Calculated properties

crystal & space group & method & remark & result & experimental value \\
\hline
ordered Sc$_{0.75}$Al$_{0.125}$In$_{0.125}$N & #10 & PET-OMat-S (machine-learned potential) & - & shear modulus (Hill average) 127.9 GPa; Young's modulus (Hill average) 314.5 GPa; highest zone-centre vibration of the computed cell 661.7 cm⁻¹; energy of mixing from Sc3InN4 and Sc3AlN4 in the R-3m structure 16.79 meV/atom & - \\
zinc-blende GaAs & F-43m & MACE-MPA-0 (machine-learned potential) & - & shear modulus (Hill average) 33.22 GPa; Young's modulus (Hill average) 85.07 GPa; elastic constant C11 92.01 GPa; elastic constant C12 50.91 GPa; elastic constant C44 45.83 GPa; Poisson's ratio (Hill average) 0.281 & shear modulus 48.7 GPa, Young's modulus 116 GPa, C11 118.8 GPa (single crystal, 293 K, ultrasonic), C12 53.72 GPa (single crystal, 300 K), C44 59.4 GPa (zinc blende, 300 K), Poisson's ratio 0.24 \\
CsYCdN$_2$ & #115 & DFT (PBEsol) & - & shear modulus (Hill average) 16.23 GPa; Young's modulus (Hill average) 43.34 GPa; elastic constant C11 99.06 GPa; elastic constant C12 54.37 GPa; elastic constant C13 11.90 GPa; elastic constant C33 65.06 GPa & - \\
HfSnSi$_2$O$_8$ & #119 & MACE-MPA-0+D3(BJ) (machine-learned potential) & - & shear modulus (Hill average) 95.26 GPa; Young's modulus (Hill average) 249.0 GPa; highest zone-centre vibration of the computed cell 984.6 cm⁻¹; energy of mixing from HfSiO4 and SnSiO4 in the I41/amd structure 11.14 meV/atom; Poisson's ratio (Hill average) 0.307; longitudinal speed of sound in a polycrystal 7.457 km/s & - \\
In4TeSe2S & Cm & PET-OMAD-S+D3(BJ) (machine-learned potential) & - & shear modulus (Hill average) 16.56 GPa; Young's modulus (Hill average) 42.44 GPa; Poisson's ratio (Hill average) 0.282 & - \\
HfTiO4 & Pmc21 & DFT (PBEsol) & - & shear modulus (Hill average) 24.14 GPa; Young's modulus (Hill average) 61.73 GPa; Poisson's ratio (Hill average) 0.279; longitudinal speed of sound in a polycrystal 4.233 km/s; transverse speed of sound in a polycrystal 2.345 km/s; elastic Debye temperature 295.1 K & - \\
ordered Cd$_{0.5}$Zn$_{0.5}$Sn$_{0.5}$Ge$_{0.5}$O$_3$ & #146 & MACE-MPA-0 (machine-learned potential) & - & shear modulus (Hill average) 43.13 GPa; Young's modulus (Hill average) 111.8 GPa; elastic constant C11 257.7 GPa; elastic constant C12 118.5 GPa; elastic constant C13 40.19 GPa; elastic constant C33 80.63 GPa & - \\
PtPdSi$_2$ & #26 & PET-MAD-S 1.6 (machine-learned potential) & - & shear modulus (Hill average) 68.26 GPa; Young's modulus (Hill average) 179.3 GPa & - \\
SnC$_3$Si$_{12}$ & #156 & PET-OMat-S (machine-learned potential) & - & shear modulus (Hill average) 56.41 GPa; Young's modulus (Hill average) 139.4 GPa; elastic constant C11 149.3 GPa; elastic constant C12 48.34 GPa; elastic constant C13 41.38 GPa; elastic constant C33 244.1 GPa & - \\
ordered In$_{0.5}$Al$_{0.25}$Ga$_{0.25}$S$_{0.375}$Se$_{0.625}$ & #6 & PET-OMAD-S+D3(BJ) (machine-learned potential) & - & shear modulus (Hill average) 18.07 GPa; Young's modulus (Hill average) 46.50 GPa; highest zone-centre vibration of the computed cell 399.3 cm⁻¹; energy of mixing from In4Ga4S3Se5 and In4Al4S3Se5 in the Pm structure -12.23 meV/atom; Poisson's ratio (Hill average) 0.287 & - \\
Hg$_2$ZnTe$_3$ & #44 & PBE+D3 & - & shear modulus (Hill average) 14.19 GPa; Young's modulus (Hill average) 38.48 GPa; Poisson's ratio (Hill average) 0.356; longitudinal speed of sound in a polycrystal 2.990 km/s; transverse speed of sound in a polycrystal 1.415 km/s; elastic Debye temperature 147.6 K & - \\
W$_3$Ge$_2$Si$_4$ & #12 & PET-MAD-S 1.6 (machine-learned potential) & - & shear modulus (Hill average) 158.3 GPa; Young's modulus (Hill average) 371.5 GPa; Poisson's ratio (Hill average) 0.174; longitudinal speed of sound in a polycrystal 6.111 km/s; transverse speed of sound in a polycrystal 3.841 km/s; elastic Debye temperature 523.4 K & - \\
Hg4Te3Se & P-43m & DFT-LDA & doubtful & shear modulus (Hill average) 12.48 GPa; Young's modulus (Hill average) 34.82 GPa; transverse speed of sound in a polycrystal 1.240 km/s; elastic Debye temperature 131.1 K & - \\
ordered Mg$_{0.5}$Zn$_{0.5}$SnO$_3$ & #146 & DFT-LDA & - & shear modulus (Hill average) 72.46 GPa; Young's modulus (Hill average) 190.5 GPa; highest zone-centre vibration of the computed cell 648.8 cm⁻¹; energy of mixing from ZnSnO3 and MgSnO3 in the R32 structure -2.451 meV/atom; Poisson's ratio (Hill average) 0.314; longitudinal speed of sound in a polycrystal 6.531 km/s & - \\
B$_4$PN$_3$ & #215 & SevenNet-l3i5 (machine-learned potential) & - & shear modulus (Hill average) 195.9 GPa; Young's modulus (Hill average) 499.5 GPa; highest zone-centre vibration of the computed cell 1141 cm⁻¹; energy of mixing from BN and BP in the F-43m structure 421.1 meV/atom; Poisson's ratio (Hill average) 0.275; Vickers hardness (empirical estimate) 29.58 GPa & - \\
Sn3PbS4 & Pm-3m & PET-OMat-S (machine-learned potential) & - & shear modulus (Hill average) 25.61 GPa; Young's modulus (Hill average) 66.49 GPa; elastic constant C11 129.9 GPa; elastic constant C12 17.30 GPa; elastic constant C44 14.16 GPa; Poisson's ratio (Hill average) 0.298 & - \\
zinc silicon nitride & #160 & PET-OMAD-S (machine-learned potential) & - & shear modulus (Hill average) 94.61 GPa; Young's modulus (Hill average) 241.8 GPa; elastic constant C11 331.8 GPa; elastic constant C12 110.8 GPa; elastic constant C13 95.35 GPa; elastic constant C33 367.7 GPa & - \\
CoCu & #187 & SevenNet-l3i5 (machine-learned potential) & - & shear modulus (Hill average) 67.54 GPa; Young's modulus (Hill average) 182.0 GPa; elastic constant C11 291.4 GPa; elastic constant C12 172.7 GPa; elastic constant C13 117.0 GPa; elastic constant C33 396.2 GPa & - \\
ordered InSb$_{0.5}$As$_{0.5}$ & #115 & DFT (PBE) & doubtful: the k-mesh, or the interpolation on it, may be too coarse & shear modulus (Hill average) 18.22 GPa; Young's modulus (Hill average) 47.76 GPa; Poisson's ratio (Hill average) 0.310; longitudinal speed of sound in a polycrystal 3.516 km/s; transverse speed of sound in a polycrystal 1.843 km/s; elastic Debye temperature 191.4 K & - \\
CaMg3Cl8 & C2/m & PET-MAD-S 1.6+D3(BJ) (machine-learned potential) & - & shear modulus (Hill average) 14.13 GPa; Young's modulus (Hill average) 35.37 GPa; highest zone-centre vibration of the computed cell 346.2 cm⁻¹; energy of mixing from MgCl2 and CaCl2 in the P-3m1 structure 17.10 meV/atom; Poisson's ratio (Hill average) 0.252 & - \\
Ga$_3$PAsSb & #156 & DFT (PBEsol) & doubtful & shear modulus (Hill average) 36.74 GPa; Young's modulus (Hill average) 92.80 GPa; elastic constant C11 116.8 GPa; elastic constant C12 43.94 GPa; elastic constant C13 32.68 GPa; elastic constant C33 135.5 GPa & - \\
AuCdSn2 & P-3m1 & PET-MAD-S 1.6 (machine-learned potential) & - & shear modulus (Hill average) 14.27 GPa; Young's modulus (Hill average) 39.47 GPa; elastic constant C11 81.62 GPa; elastic constant C12 47.68 GPa; elastic constant C13 41.53 GPa; elastic constant C33 81.04 GPa & - \\
BiSbSeTe$_2$ & #160 & PET-MAD-S 1.6+D3(BJ) (machine-learned potential) & - & shear modulus (Hill average) 19.40 GPa; Young's modulus (Hill average) 48.52 GPa; elastic constant C11 68.28 GPa; elastic constant C12 20.34 GPa; elastic constant C13 19.82 GPa; elastic constant C33 42.58 GPa & - \\
Fe5Co4Ni & P4/mmm & EAM (force field) & - & shear modulus (Hill average) 62.70 GPa; Young's modulus (Hill average) 168.0 GPa; elastic constant C11 203.1 GPa; elastic constant C12 160.1 GPa; elastic constant C13 160.1 GPa; elastic constant C33 202.9 GPa & - \\
BaSrZrSnO$_6$ & #216 & rigid-ion Morse (force field) & - & shear modulus (Hill average) 95.70 GPa; Young's modulus (Hill average) 240.8 GPa; Poisson's ratio (Hill average) 0.258; longitudinal speed of sound in a polycrystal 6.866 km/s; transverse speed of sound in a polycrystal 3.921 km/s; elastic Debye temperature 536.2 K & - \\
ordered Mg$_{0.5}$Cd$_{0.5}$Sn$_{0.5}$Ge$_{0.5}$O$_3$ & #146 & SevenNet-0+D3(BJ) (machine-learned potential) & - & shear modulus (Hill average) 57.74 GPa; Young's modulus (Hill average) 154.0 GPa; elastic constant C11 280.0 GPa; elastic constant C12 144.5 GPa; elastic constant C13 94.83 GPa; elastic constant C33 196.9 GPa & - \\
InAlAsBi & #8 & r2SCAN+rVV10 & - & shear modulus (Hill average) 25.75 GPa; Young's modulus (Hill average) 66.34 GPa; Poisson's ratio (Hill average) 0.288; longitudinal speed of sound in a polycrystal 3.824 km/s; transverse speed of sound in a polycrystal 2.086 km/s; elastic Debye temperature 223.2 K & - \\
FeNiSi$_4$ & #166 & PET-OMat-S (machine-learned potential) & - & shear modulus (Hill average) 43.59 GPa; Young's modulus (Hill average) 118.8 GPa; elastic constant C11 209.8 GPa; elastic constant C12 114.2 GPa; elastic constant C13 109.2 GPa; elastic constant C33 214.9 GPa & - \\
Cd5S2Se2Te & I-4m2 & MACE-MPA-0 (machine-learned potential) & - & shear modulus (Hill average) 13.82 GPa; Young's modulus (Hill average) 37.42 GPa; elastic constant C11 65.35 GPa; elastic constant C12 24.84 GPa; elastic constant C13 37.90 GPa; elastic constant C33 51.88 GPa & - \\
K$_2$Na$_4$MnCl$_8$ & #139 & PET-OMat-S (machine-learned potential) & - & shear modulus (Hill average) 11.65 GPa; Young's modulus (Hill average) 28.99 GPa; highest zone-centre vibration of the computed cell 220.6 cm⁻¹; energy of mixing from Na6MnCl8 and K6MnCl8 in the Fm-3m structure 34.85 meV/atom; Poisson's ratio (Hill average) 0.244; longitudinal speed of sound in a polycrystal 4.115 km/s & - \\
TiTaSi$_2$ & #71 & PET-OMat-S (machine-learned potential) & - & shear modulus (Hill average) 69.27 GPa; Young's modulus (Hill average) 181.3 GPa; Poisson's ratio (Hill average) 0.308; longitudinal speed of sound in a polycrystal 5.685 km/s; transverse speed of sound in a polycrystal 2.992 km/s; elastic Debye temperature 401.3 K & - \\
Y2LaScSi4O14 & C2 & MACE-MPA-0 (machine-learned potential) & - & shear modulus (Hill average) 48.55 GPa; Young's modulus (Hill average) 129.2 GPa; highest zone-centre vibration of the computed cell 1020 cm⁻¹; energy of mixing from YScSi2O7 and YLaSi2O7 in the C2 structure 18.67 meV/atom; Poisson's ratio (Hill average) 0.331; longitudinal speed of sound in a polycrystal 6.986 km/s & - \\